Calculated properties

BAs, atomically thin sheet by RPBE => lowest zone-centre optic mode frequency (negative when imaginary) 135.7 cm⁻¹
SrSnO3 [Imma], -4.5% biaxial strain in the (001) plane by rigid-ion Morse (force field) => lowest zone-centre optic mode frequency (negative when imaginary) 80.97 cm⁻¹
CdZnSSe [Pmm2] by Stillinger-Weber (force field) => lowest zone-centre optic mode frequency (negative when imaginary) 126.2 cm⁻¹
alpha-LaC2, at 8 GPa by PBE => lowest zone-centre optic mode frequency (negative when imaginary) 311.5 cm⁻¹
HfSnSe4 [Imma], on the lattice of HfSnS4 by PET-OMAD-S (machine-learned potential) => lowest zone-centre optic mode frequency (negative when imaginary) 26.88 cm⁻¹
PtCu2 [P-3m1] by PET-MAD-S 1.6 (machine-learned potential) => lowest zone-centre optic mode frequency (negative when imaginary) 82.37 cm⁻¹
ScIn3N4 [P-43m] by PBEsol => lowest zone-centre optic mode frequency (negative when imaginary) 114.8 cm⁻¹, Δn (ne − no) 0.000
MgHgZn2O4 [P3m1], +4.5% shear strain between [0001] and [1-100] by PBE => lowest zone-centre optic mode frequency (negative when imaginary) 28.64 cm⁻¹
1T-HfS2 [P-3m1], -3% biaxial strain in the (0001) plane by PBE+D3(BJ) => lowest zone-centre optic mode frequency (negative when imaginary) 158.1 cm⁻¹
anti-Ruddlesden-Popper Ca4Sb2O [I4/mmm], -1% biaxial strain in the (001) plane by PBEsol => lowest zone-centre optic mode frequency (negative when imaginary) 50.45 cm⁻¹
InAlAsSb [Pmm2] by PBE+D3(BJ) => lowest zone-centre optic mode frequency (negative when imaginary) 53.11 cm⁻¹
rhombohedral Sb, -1% biaxial strain in the (0001) plane by PBE => lowest zone-centre optic mode frequency (negative when imaginary) 108.1 cm⁻¹
YF3 [Pm-3m], started as Pm-3m by PBEsol => lowest zone-centre optic mode frequency (negative when imaginary) 93.09 cm⁻¹, average high-frequency dielectric constant 1.984, direction-averaged n(0) 1.409, Δn (ne − no) 0.000 [measured: YF3 (Pnma): electronic permittivity 2.397 (along b, 295 K, polarized infrared reflectance), refractive index 1.46 (at 2500 nm)]
L12 Pt3Zn [Pm-3m] by AM05 => lowest zone-centre optic mode frequency (negative when imaginary) 118.4 cm⁻¹
rhombohedral Bi [R-3m], at 4.5 GPa by SevenNet-l3i5 (machine-learned potential) => lowest zone-centre optic mode frequency (negative when imaginary) 58.69 cm⁻¹
ordered W0.5Mo0.5Al5 [P312] by MACE-MPA-0 (machine-learned potential) => lowest zone-centre optic mode frequency (negative when imaginary) 106.8 cm⁻¹
FeCrB7C [Pm] by MACE-MPA-0 (machine-learned potential) => lowest zone-centre optic mode frequency (negative when imaginary) 193.2 cm⁻¹
HgAs2O6 [P-31m] by PBE => lowest zone-centre optic mode frequency (negative when imaginary) 88.81 cm⁻¹
Nb2S5 [Cmmm] by PBE => lowest zone-centre optic mode frequency (negative when imaginary) -113.7 cm⁻¹
CrMoO6 [P4mm] by PBEsol => lowest zone-centre optic mode frequency (negative when imaginary) -575.0 cm⁻¹
ordered Mg0.5Zn0.5F2 [Cmmm], +1.6% uniaxial strain along [010], other dimensions held by PET-MAD-S 1.6 (machine-learned potential) => lowest zone-centre optic mode frequency (negative when imaginary) 72.33 cm⁻¹
Na2GaAlO4 [Pc] by SevenNet-0 (machine-learned potential) => lowest zone-centre optic mode frequency (negative when imaginary) 111.0 cm⁻¹
hcp Cu [P63/mmc], -1% biaxial strain in the (0001) plane by PET-OMAD-S (machine-learned potential) => lowest zone-centre optic mode frequency (negative when imaginary) 101.7 cm⁻¹
half-Heusler LiMgP [F-43m], +1% uniaxial strain along [110] by PBEsol => lowest zone-centre optic mode frequency (negative when imaginary) 299.8 cm⁻¹, average high-frequency dielectric constant 7.032, direction-averaged n(0) 2.652